First-principles data

DFT-LDA gives tetragonal HfZrO₄ (P-4m2) (-1.5% biaxial strain parallel to (001)) a volume of 10 Å³ per atom.
DFT (PBE) gives tetragonal BaTiO₃ (+1% strain applied along the [001] axis) a volume of 13 Å³ per atom. In experiments on unstrained BaTiO3 (P4mm), the volume is 12.86 Å³/atom (diffraction).
DFT (PBE) gives CdI2-type TiTe₂ a volume of 28 Å³ per atom. As measured, it has a volume of 26.76 Å³/atom (diffraction).
GFN1-xTB (tight binding) gives h-BN (P63/mmc) (+1.6% uniaxial strain along [1-100]) a volume of 9 Å³ per atom. Experiment gives unstrained BN (P63/mmc) a volume of 9.04 Å³/atom (diffraction).
MACE-MPA-0 (machine-learned potential) predicts that rhombohedral Co₂Ni₃Si₁₀ (R-3m) (+0.8% biaxial strain parallel to (0001)) has a volume of 13 Å³ per atom.
PBE+D3(BJ) gives AlB3As2P2 (Pmm2) a volume of 18 Å³ per atom.
MACE-MPA-0 (machine-learned potential) predicts that rhombohedral HfNbO₄ (R-3m) has a volume of 11 Å³ per atom.
DFT (PBE) gives orthorhombic K₂Fe₂Co (Cmce) a volume of 24 Å³ per atom.
MACE-MPA-0 (machine-learned potential) gives tetragonal Ge₄S₂SeTe (I-4m2) a volume of 23 Å³ per atom.
MACE-MPA-0 (machine-learned potential) predicts that tetragonal Sr₂HfSnO₆ (P4/mbm) has a volume of 14 Å³ per atom.
DFT (PBE) predicts that Ag3Cu3Sn2 (Amm2) (+1% uniaxial strain along [010]) has a volume of 17 Å³ per atom.
PET-OMat-S (machine-learned potential) predicts that cubic TaCd₃ (Pm-3m) (-1% biaxial strain parallel to (001)) has a volume of 20 Å³ per atom.